Formula  Space group  System  experiment  Theory  Remark  Result
Ta3N(10-12)  #182  -  -  r²SCAN  -  specific surface energy 2.92 J m-2
β-quartz SiO2  -  -  volume = 13.23 Å³/atom (diffraction)  r²SCAN  -  atomic volume 13.6 Å³ per atom
stannite Ag2ZnSiS4  -  -  Ag2ZnSiS4 (monoclinic, Pc): density = 4.366 g/cm³ (calculated from X-ray cell)  r²SCAN  -  density 4.37 g/cc; formation energy with respect to competing phases 34 meV per atom; E_coh 3.54 eV atom⁻¹
Sr3Ga4O9  Cmm2  -  -  Meep, on r2SCAN with the gap of HSE06  -  extinction ratio of the wire grid at 193 nm 7.7 dB; pass-axis transmittance of the wire grid at 193 nm 62 %
Ag2MgSiS4  #121  -  -  r2SCANh  -  calculated energy gap 2.64 eV
La3IrSn(001)  #62  -  -  r²SCAN  -  specific surface energy 0.77 J m-2
Cs2NdP5O15  #9  -  -  an optimally tuned hybrid (PBE-based)  4f levels left out  calculated band gap indirectness (E_dir − E_g) from the optimally tuned hybrid 0.06 eV; tuned short-range Hartree–Fock exchange fraction 37.4 %; Wannier function spread (tuning orbital) 1.01 Å²
4H polytype of PbI2  -  -  volume = 41.84 Å³/atom (diffraction)  HSE06+D3  -  atomic volume 40.3 Å³ per atom
DyHfB4  P6/mmm  (10-12) surface  -  r²SCAN  -  specific surface energy 2.50 J m-2
SrZn2As2  #164  -  -  r2SCAN+rVV10  -  modulus of rigidity 39 GPa; elastic modulus (E) 97 GPa
BeO  #136  -  BeO (P63mc): thermal conductivity = 240 W/(m K) (substrate ceramic)  Boltzmann equation in r2SCAN  -  lattice thermal conductivity anisotropy ratio κ_max/κ_min at 300 K (BTE, r2SCAN) 1.84; smallest eigenvalue of the κ_L tensor at 300 K (r2SCAN-BTE) 160.80 W/(m K); mean fractional phonon linewidth ⟨Γ/ω⟩ at T = 300 K from r²SCAN 0.3 %; κ_l,avg (300 K, phonon BTE, r2SCAN) 206.08 W/(m K)
YAlTe3(010)  #40  -  -  r²SCAN  -  ionization potential 5.74 eV
Cu2InS3  #9  -  -  r2SCAN+rVV10  -  atomic volume 19.6 Å³ per atom
Ti2Ge  #189  -  -  r2SCAN+rVV10, quasi-harmonic to first order  -  mean linear CTE (300–1000 K, r2SCAN) 8.9 ppm/K; isochoric temperature derivative of pressure at 300 K from r2SCAN 3.41 MPa/K; Grüneisen γ (300 K, r²SCAN) 1.45; average linear CTE at 300 K (r2SCAN) 8.1 ppm/K
alpha-Cu(IO3)2  -  -  -  r2SCAN+U with the gap of HSE06, with independent particles  -  imaginary part of the film's refractive index at 193 nm 1.00; n_film(193 nm) 2.40
SnV3O8  #1  -  -  r2SCAN+U  -  density 5.34 g/cc; formation energy with respect to competing phases 28 meV per atom